Simulation summary

With GGA-PBEsol, we obtain for SrZrO3 (Pnma, orthorhombic) a density of 5.512 g/cc, an average nearest-neighbour interatomic distance of 2.173 angstrom, a lattice constant a of 5.816 angstrom, a unit cell dimension b of 8.163 angstrom, a c of 5.758 angstrom and an average distance from the Sr site to its 3 nearest neighbors of 2.514 angstrom. As measured, it has a density of 5.48 g/cm³ and a = 5.804, b = 8.213, c = 5.808 Å (powder X-ray diffraction, on the paper's own axes).
Calculations on NbC (P6_3/mmc, hexagonal) with GGA-PBE yield a density of 6.586 g/cc, an average nearest-neighbour interatomic distance of 2.146 angstrom, a lattice constant a of 3.718 angstrom, a c of 4.420 angstrom and an average distance from the C site to its 4 nearest neighbors of 2.162 angstrom. In the lab, NbC (Fm-3m) shows a density of 7.8 g/cm³ (298 K).
With r2SCAN meta-GGA, we obtain for HLuO2 (Pmn21) a density of 7.943 g/cc, an average nearest-neighbour interatomic distance of 1.462 angstrom, a lattice constant a of 3.391 angstrom, a unit cell dimension b of 4.782 angstrom, a c of 5.363 angstrom and an average distance from the Lu site to its 6 nearest neighbors of 2.246 angstrom.
Calculations on RuZrTiN3 (P3m1) with GGA-PBEsol yield a density of 7.694 g/cc, an average nearest-neighbour interatomic distance of 2.145 angstrom, a lattice constant a of 3.185 angstrom, a c of 6.930 angstrom and an average distance from the Ru site to its 6 nearest neighbors of 2.107 angstrom.